Simulation summary

Task: estimate the MACE-MPA-0 (machine-learned potential) result for TiSi6C7 (space group R3m) (+1.5% biaxial strain in the (0001) plane).
Answer: cell volume per atom 11 Å³/atom

Measurements on unstrained Al (Fm-3m) find a volume of 16.41 Å³/atom (diffraction).
Q: What does CHGNet 0.3.0 (machine-learned potential) give for dhcp Al (+2% biaxial strain in the (0001) plane)?
A: The cell volume per atom is 17 Å³/atom.

Q: What does DFT-PBE give for tetragonal Al₂NiRu (space group P4mm) (+0.5% uniaxial strain along [001])?
A: The cell volume per atom is 13 Å³/atom.

Measurements on BiK3 (P63/mmc) at ambient pressure find a volume of 45.17 Å³/atom (diffraction).
Q: What does MACE-MPA-0 (machine-learned potential) give for cubic BiK₃ (space group Fm-3m) (at 2 GPa)?
A: The cell volume per atom is 36 Å³/atom.

Task: estimate the DFT (LDA) result for monoclinic BiSb₄Tl₅ (space group Cm).
Answer: cell volume per atom 36 Å³/atom

Measurements on GaN (P63mc) find a volume of 11.52 Å³/atom (diffraction).
Task: estimate the vdW-DF-cx result for GaN.
Answer: cell volume per atom 12 Å³/atom

Task: estimate the DFT-PBEsol result for cubic MoRuV₂ (space group Fm-3m).
Answer: cell volume per atom 14 Å³/atom

Q: What does DFT-PBE give for trigonal Co₃Cu₂ (space group P3m1)?
A: The cell volume per atom is 11 Å³/atom.

Task: estimate the DFT-PBE result for HfZrTi2S8 (space group Amm2).
Answer: cell volume per atom 20 Å³/atom

When unstrained MgO3Ti (R-3) is measured, the volume is 10.25 Å³/atom (diffraction).
Task: estimate the rigid-ion Morse (force field) result for monoclinic MgO₃Ti (space group C2/m) (+2% biaxial strain in the (001) plane).
Answer: cell volume per atom 12 Å³/atom

Task: estimate the DFT-PBEsol result for trigonal C₂SiTa (space group P3m1) (-1.2% uniaxial strain along [0001]).
Answer: cell volume per atom 12 Å³/atom

Q: What does DFT (LDA) give for orthorhombic O₉Pb₃Ti₂Zr (space group Pmm2) (+3% biaxial strain in the (100) plane)?
A: The cell volume per atom is 13 Å³/atom.

In the lab, PdTe2 (P-3m1) shows a volume of 23.90 Å³/atom (113 K, diffraction).
Q: What does DFT-PBEsol give for PdTe2 (space group P-3m1)?
A: The cell volume per atom is 24 Å³/atom.

Experimentally, PbSe (Fm-3m) has a volume of 28.67 Å³/atom (298 K, diffraction).
Task: estimate the RPBE result for clausthalite (PbSe).
Answer: cell volume per atom 31 Å³/atom

Q: What does DFT-PBEsol give for monoclinic GeIn₂O₇Si (space group Cm) (-0.75% uniaxial strain along [100])?
A: The cell volume per atom is 12 Å³/atom.

As measured, BaO3Ti (Amm2) has a volume of 12.85 Å³/atom (diffraction).
Task: estimate the MACE-MPA-0 (machine-learned potential) result for orthorhombic BaO₃Ti.
Answer: cell volume per atom 13 Å³/atom